## bismuth selenide iodide in P2_1/m
r2SCAN+rVV10 results
calculated E_gap: 1.55 eV
measured: BiSeI (Pnma): band gap = 1.3 eV (experimental value quoted from Springer Materials)